SnPtSe4 [P21/m], sheet, 2 layers
functional: DFT (LDA)
calculated minimum direct band gap: 0.753 eV

orthorhombic sodium lithium sulfide NaLiS3 [Cmc2_1, #36]
functional: MACE-MPA-0 (machine-learned potential)
Debye temperature from elastic constants: 217.9 K

tetragonal Zr2GeSiO8 [I-4, #82]
functional: DFT-PBEsol
volume per atom: 10 Å^3/atom

monoclinic Sn2GeSe6 [C2/m, #12], 2D sheet, number of layers: 1
functional: PBE+D3(BJ)
formation energy per atom: -0.2 eV/atom

titanium disilicide, (010) slab, thickness ≈ 10 Å
functional: DFT-PBEsol
density of states within about 0.2 eV of the Fermi energy: 0.544 states/eV per atom

rhombohedral bismuth antimonide [R3m, #160], (11-20) slab, 4.4 Å thick
functional: DFT-PBE
valence band maximum below the vacuum level: 4.3 eV

matlockite-type bismuth oxyiodide, 2D sheet, 2-layer slab
functional: LAK
calculated energy gap: 2.1 eV
experiment: bulk BiOI (PbFCl type, P4/nmm): band gap = 1.8 eV (approximate)

chalcopyrite MgSiAs2 [I-42d], neutral Mg-on-Si antisite, 32-atom cell
functional: BLYP
remark: doubtful: the moment doesn't fit the electron count, so bands are partly filled on this k-mesh
calculated maximum gap around the Fermi energy: 1.520 eV
calculated E_LUMO − E_HOMO: 0.000 eV
experiment: undoped MgSiAs2 (I-42d): band gap = 1.83 eV

monoclinic arsenic triselenide [C2/m, #12]
functional: hybrid DFT (HSE06)
calculated energy gap: 0.9 eV
experiment: As2Se3 (amorphous): optical gap = 1.76 eV (300 K, liquid quenched)

cubic intermetallic MnZn [Pm-3m, #221], (110) slab, 8.3 Å thick
functional: DFT-PBEsol
average nearest-neighbor distance ⟨dNN⟩: 2.564 Å
vertical distance between the film's topmost and bottommost nuclei: 6.715 Å
minimum nearest-neighbour distance: 2.558 Å

rhombohedral cesium oxide [R-3m, #166], (11-20) slab, 4.3 Å thick
functional: DFT-PBE
valence band maximum below the vacuum level: 2.1 eV

tetragonal AlBN2 [P-4m2, #115], substitutional Pb on the Al site (Pb_Al), substitution level 1/8
functional: DFT (LDA)
M_tot per cell: 0.999 Bohr magnetons
highest spin moment of any atom: 0.132 Bohr magnetons

rock-salt sodium bromide, (001) slab, 11.8 Å thick
functional: DFT (r2SCAN)
remark: doubtful: it includes the strain energy of another functional's geometry
γ_surf: 0.2 J m-2
experiment: surface energy = 0.178 J/m² ((001) face, extrapolated to 0 K, cleavage or contact angle)

orthorhombic BiSbSe3 [Pnma, #62], (100) slab, 11.6 Å thick
functional: WC
calculated minimum direct band gap: 1.040 eV

trigonal indium gallium aluminum arsenide InGaAlAs3 [P3m1, #156]
functional: MACE-MPA-0 (machine-learned potential)
formation energy per atom: -0.3 eV/atom

hexagonal lanthanum cerium chloride LaCeCl6 [P-6, #174]
functional: DFT-PBEsol
highest spin moment of any atom: 0.976 Bohr magnetons

monoclinic ZrSSe [C2/m, #12], 2D sheet, 2-layer slab
functional: r2SCAN+D3(BJ)
cleaving energy: 0.3 J m-2

hexagonal boron arsenide [P6_3/mmc, #194]
functional: rev-vdW-DF2
lattice constant a: 3.389 Å
lattice constant c: 7.306 Å

monoclinic In4Ga2Al2Sb3As5 [Pm, #6]
functional: DFT (LDA)
formation energy per atom: -0.2 eV/atom

tetragonal niobium phosphide [I4_1md, #109], (110) slab, 4.7 Å thick
functional: DFT (r2SCAN)
remark: doubtful
work function: 4.6 eV

Na2Zn3Te4 [P-43m], neutral Na vacancy (site 1 of 2), 36-atom cell
functional: DFT (LDA)
M_tot per cell: 0.975 Bohr magnetons
highest spin moment of any atom: 0.076 Bohr magnetons

orthorhombic intermetallic NiCu2 [Immm, #71], (001) slab, 11.2 Å thick
functional: DFT-PBEsol
remark: doubtful
density of states within about 0.2 eV of the Fermi energy: 0.674 states/eV per atom

SnSiO4 [Pc]
functional: MACE-MPA-0+D3(BJ) (machine-learned potential)
remark: without LO-TO splitting
highest-frequency Γ mode without LO–TO splitting: 978 cm-1

In3Ga4AlSe8 [P3m1], Hg substituting for Ga (site 1 of 4), 8.33% Hg
functional: PBE+D3(BJ)
remark: doubtful
M_tot per cell: 0.113 Bohr magnetons
highest spin moment of any atom: 0.009 Bohr magnetons

Bi6Te6Se2S, 2D sheet
functional: hybrid DFT (HSE06)
electron affinity: 4.5 eV

monoclinic ordered In2S2.5Se0.5 [C2, #5], (100) slab, 14.6 Å thick
functional: DFT-PBE
γ_surf: 0.3 J m-2

trigonal Mo2S2SeTe [P3m1, #156], substitutional Bi on the Te site (Bi_Te), substitution level 1/4
functional: r2SCAN+D3(BJ)
lattice constant a: 3.295 Å
lattice constant c: 12.92 Å
average distance from the dopant site to its 3 nearest neighbors: 2.868 Å
change in average atomic volume: 0.063 %

orthorhombic titanium niobium oxide TiNbO4 [Cmmm, #65], (100) slab, 6.6 Å thick
functional: DFT-PBEsol
average nearest-neighbor distance ⟨dNN⟩: 1.897 Å
vertical distance between the film's topmost and bottommost nuclei: 6.231 Å
minimum nearest-neighbour distance: 1.810 Å

rhombohedral hafnium zirconium carbide Hf6ZrC7 [R-3m, #166]
functional: DFT-PBE
formation energy per atom: -1.0 eV/atom

Heusler LuCu2In [Fm-3m, #225], substitutional Ag on the In site (Ag_In), substitution level 1/8
functional: SevenNet-0 (machine-learned potential)
substitutional energy: 0.7 eV

orthorhombic titanium niobium silicide TiNbSi4 [Amm2, #38], (010) slab, 7.0 Å thick
functional: DFT-PBE
density of states within about 0.2 eV of the Fermi energy: 0.491 states/eV per atom

monoclinic NbW2SiGe5 [Cm, #8]
functional: DFT-PBEsol
lattice constant a: 12.45 Å
b-axis length: 4.672 Å
lattice constant c: 4.728 Å
ρ_calc: 10.50 g/cm^3
average nearest-neighbor distance ⟨dNN⟩: 2.671 Å
lattice angle β of the conventional cell: 101.6 °